Simulation summary

rev-vdW-DF2 gives TlInCdGeSe4 (space group I222) (remark: doubtful: the gap is so narrow that the bands may be inverted) a mh* (harmonic average over directions) of 0.507 m_0. r2SCAN predicts that Zr3VCo2 (space group Fmm2) has an average volume per atom of 17 Å³/atom. r2SCAN predicts that Sr_{i} (q = 0) in SrPd3Au2 (space group P6/mmm) (36-atom supercell) has an electronic DOS in a window of about ±0.4 eV centered on the Fermi energy of 0.440 states/eV per atom. PBEsol predicts that an ultrathin sheet of InCrS3 has a largest local spin magnetic moment μ_spin of 2.730 Bohr magnetons. PBEsol+D3(BJ) predicts that Vac_{Pb} (q = 0) (site 2 of 2) in Mg2Pb3S5 (space group C2/m) (40-atom cell, chemical potentials of the pure elements) (remark: doubtful: it includes the strain energy of another functional's geometry) has an energy of formation of 2.8 eV. TPSS predicts that Vac_{Al} (q = 0) in InGaAlN3 (space group P3m1) (24-atom cell, chemical potentials of the pure elements) (remark: doubtful: it includes the strain energy of another functional's geometry) has an energy of formation of 8.4 eV. BLYP gives a sheet of GaAlS3 a calculated maximum gap around the Fermi energy of 2.990 eV and a calculated HOMO-LUMO energy gap ΔEHL of 2.990 eV. HSE06 predicts that a neutral Th-on-Ba antisite in BaThP2O8 (space group C2/c) (48-atom cell) has a mean outward displacement of first-shell atoms from the defect site of -0.021 Å and a largest host-atom relaxation distance of 0.284 Å. r2SCAN predicts that Ca2AgAu3Si2S8 (space group P2) has an average volume per atom of 23 Å³/atom. r2SCAN predicts that RbSmSe2 (space group R-3m) has an average volume per atom of 33 Å³/atom. In experiments on RbSmSe2 (R-3m), the volume is 31.26 Å³/atom (153 K, diffraction). SOGGA predicts that Sr7Pd2Ag2 (space group Imm2) has an electronic DOS in a window of about ±0.4 eV centered on the Fermi energy of 0.607 states/eV per atom. HSE06@PBE gives the (0 1 0) surface plane of ordered Si0.5Ge0.5O2 (space group Cmmm) (slab thickness = 6.1 Å) an E_vac − E_CBM of 5.0 eV. LDA gives Cd5OS4 (space group I-4m2) a CBM effective mass of 0.06 m_0. MS-B86bl predicts that Ta4CrMn (space group P4/mmm) has an electronic DOS in a window of about ±0.4 eV centered on the Fermi energy of 0.736 states/eV per atom. r2SCAN predicts that the (10-10) surface plane of CrRh2 (space group P-62m) (slab thickness = 6.1 Å) (remark: doubtful) has an E_vac − EF of 4.7 eV. PBEsol predicts that Ta3W2Mo (space group P2/m) has a θD from elastic constants of 306.3 K.